formula	symmetry	system	functional	remark	ionization energy [eV]	expt.
Ag2 Ge1 Hg1 S2 Se2(1 1 0)	Fmm2, #42	t_film = 5.8 Å	HSE06	-	6.37	-
In2 Sb4 Se4 Te5	Cm, #8	2D form, number of layers: 1	r2SCAN+D3(BJ)-ATM	-	5.32	-
Cu1 O1 S1 Sc1(1 0 1)	P4/nmm, #129	t_film = 13.2 Å	r²SCAN	doubtful: the cells may differ in a second way, such as a distortion that only some of them made, so their differences needn't come from the stated change	4.51	-
Ag2 Ba2 Se5 Th1(1 0 0)	C2/m, #12	t_film = 12.7 Å	r²SCAN	-	4.61	-
C4 Si1 Ta1 Zr2(11-20)	P3m1, #156	t_film = 6.8 Å	BEEF-vdW	-	3.67	-
S2 Sn1 Sr1(0 0 1)	P21/m, #11	t_film = 11.8 Å	vdW-DF2	-	3.35	-
L-Mg2NF(1 1 0)	-	t_film = 8.9 Å	PBEsol	-	4.12	-
Al1 Au1 S2(0 1 0)	P2/c, #13	t_film = 14.1 Å	r²SCAN	-	5.48	-
Al3 As1 Ga1 P3(11-20)	P3m1, #156	t_film = 3.9 Å	PBEsol	-	5.88	-
Hg1 S2 Zn1(1 1 0)	Pmn21, #31	t_film = 10.6 Å	r²SCAN	-	6.05	-
S1 Se1 W1	-	2D form	HSE06	-	5.77	-
Cl3 I1 N1 V1	P-1, #2	2D form, 2L	HLE17	-	8.24	-
Li2O	Pnma	(001) surface, 8.7 Å film	rev-vdW-DF2	-	4.05	-
Cu1 Li5 O4	-	(100)-oriented slab, film thickness ~10 Å, plane indexed on the ordered lattice, K replacing the outermost Li atoms	HSE06	-	1.67	-
rubidium fluorosilicate (Rb2SiF6)	Fm-3m, #225	(1 1 0) facet, t_film = 11.9 Å	PBEsol+D3(BJ)	-	8.01	-
dirubidium tetrachlorochromate (Rb2CrCl4)	I4/mmm, #139	(1 0 0) facet, t_film = 5.0 Å	HSE12s	-	6.01	-
VPt3S2Se6	Pm	sheet, 1 layer	HSE06+D3(BJ)	-	5.95	-
TiS2	R3m	sheet, 5 layers	r2SCAN+D3(BJ)	doubtful: the smearing may have much effect on the result	6.26	-
MgLa2O4	Cmce	(110) surface, 7.5 Å film	HSE06	-	5.39	-
FeC6Sn2N6	P-3	sheet, 2 layers	TM	-	5.32	-
SnSe	I4/mmm	(110) surface, 12.1 Å film	mBEEF	-	4.40	SnSe (orthorhombic (GeS-type, Pnma)): ionisation energy 4.92 eV ((100) face, XPS secondary cut-off)
scheelite-type barium molybdate(0 0 1)	I41/a, #88	t_film = 6.3 Å	HISS	-	8.57	-
S1 Se1 Sn1	-	antimony substituting for sulfur in a sheet, on 1 of 12 sublattice sites	PBEsol	doubtful	5.78	-
Hg1 S2 Sn1(0 0 1)	P-1, #2	t_film = 9.2 Å	r²SCAN	-	6.25	-